cubic FeIr7 (Fm-3m, no. 225), at 20 GPa; r2SCAN+SOC (remark: not the ground state); calculated E_gap 0.00 eV
BeMg3TeS3 (R3m); GAM; calculated E_gap 2.22 eV
orthorhombic VPd (Pmma, no. 51); PBEsol+DMFT; calculated E_gap 0.00 eV
monoclinic Al2B2AsP3 (Pm, no. 6); B3PW91; calculated E_gap 1.84 eV
monoclinic Ag2CdSnSTe3 (Cm, no. 8), -3% uniaxial strain along [010]; r²SCAN; calculated E_gap 0.23 eV
monoclinic ScSb3Se4Te2 (Pm, no. 6); r2SCAN-L; calculated E_gap 0.65 eV
half-Heusler TaPtGa; LDA; calculated E_gap 0.95 eV
cubic TaAlW2 (Fm-3m, no. 225); GGA-PBEsol; calculated E_gap 0.00 eV
Ag3AsSe4 (P-43m), -2.4% biaxial strain in the (111) plane, other dimensions held; HISS (remark: doubtful); calculated E_gap 0.73 eV
triclinic Nb2MoO8 (P1, no. 1), +1.6% biaxial strain in the (001) plane; r²SCAN; calculated E_gap 2.52 eV
monteponite (CdO), -1.2% biaxial strain in the (001) plane; HISS; calculated E_gap 1.82 eV [experiment: unstrained CdO (Fm-3m): band gap 0.84 eV (100 K, thermoreflectance)]
tetragonal LaRu2B2 (I4/mmm, no. 139); PBEsol+DMFT; calculated E_gap 0.00 eV